First-principles data

* trimanganese silicide (Mn3Si) (Pm-3n): AM05 V/N 10.5 Å³/atom [measured: Mn3Si (Fm-3m): volume 11.71 Å³/atom (diffraction)]
* intermetallic TiMnGa (I4mm), at the lattice parameters of VMnGa: DFT-PBEsol min. optical phonon freq. at Γ (imag. as negative) 230.3 cm-1
* Ba4Ag2AsP (P2/m): DFT (r2SCAN) crystal density 4.584 g/cm^3, average nearest-neighbor distance ⟨d_NN⟩ 3.311 angstrom, unit-cell parameter a 8.257 angstrom, unit-cell parameter b 4.765 angstrom, cell parameter along the c axis 8.478 angstrom, interaxial angle β in the conventional cell 108.9 °
* Sr2Pd3Ge (R-3m): DFT (r2SCAN) elastic stiffness coefficient c33 143.1 GPa, elastic stiffness coefficient c44 11.95 GPa, Hill-averaged Poisson ratio 0.366, v_L (polycrystal) 3.895 km s⁻¹, v_t (polycrystal) 1.791 km s⁻¹, Debye temperature derived from elastic moduli 220.1 K
* cesium sodium zinc fluoride Cs2NaZnF6 (Fm-3m), external pressure of 4 GPa: hybrid DFT (HSE06) (remark: without LO-TO splitting) top zone-centre optical mode 428 cm-1
* cadmium aluminum selenide Cd2Al2Se5 (P-3m1): rVV10 G_H 17.50 GPa, VRH Young's modulus 45.83 GPa, elastic stiffness coefficient c11 78.92 GPa, elastic stiffness coefficient c12 35.76 GPa, elastic stiffness coefficient c13 20.72 GPa, elastic stiffness coefficient c33 57.34 GPa
* ordered YSBr0.5I0.5 (Pmm2), at the lattice parameters of Sc2S2BrI: PET-OMat-S+D3(BJ) (machine-learned potential) min. optical phonon freq. at Γ (imag. as negative) 30.83 cm-1
* Mo3S5Te (Cm): DD-PBE0 calculated min. direct gap 1.255 eV
* intermetallic Cd5Cu (Pmmm): DFT (LDA) DOS near E_F (about ±0.2 eV) 0.293 states/eV per atom
* tantalum nickel germanide TaNiGe2 (P4/mmm): hybrid DFT (HSE06) DOS near E_F (about ±0.2 eV) 0.681 states/eV per atom, Fermi velocity averaged over the Fermi surface 3.493 10⁵ m/s
* zirconium sulfide Zr2S (P6_3/mmc): DFT (r2SCAN) DOS near E_F (about ±0.2 eV) 0.386 states/eV per atom, ħω_p (directional average) 2.735 eV, free-carrier plasma energy in the ab plane 2.550 eV, c-axis Drude plasma frequency 3.071 eV, product of resistivity and electron mean free path, averaged over directions 26.83 10⁻¹⁶ Ω m², resistivity–mean free path product in the basal plane 29.34 10⁻¹⁶ Ω m²
* lithium aluminum disulfide (LiAlS2) (I-42d): EV93 mean high-frequency relative permittivity 3.963, directionally averaged long-wavelength refractive index 1.991, birefringence Δn (n_e − n_o) 0.033
* BiCa3Ba3Sb2H3 (R32): B1WC V/N 27.7 Å³/atom
* La2Br4ICl (Amm2): DFT-PBEsol crystal density 4.890 g/cm^3, average nearest-neighbor distance ⟨d_NN⟩ 2.998 angstrom, unit-cell parameter a 9.168 angstrom, unit-cell parameter b 4.211 angstrom, cell parameter along the c axis 13.37 angstrom, mean bond length at the I site for 2-fold coordination 3.148 angstrom
* intermetallic La2PdIrGa4 (Amm2): hybrid DFT (HSE06) bulk modulus K 86 GPa
* Zr3S4Te2 (P3m1): rVV10 elastic stiffness coefficient c33 41.73 GPa, elastic stiffness coefficient c44 9.67 GPa, Hill-averaged Poisson ratio 0.254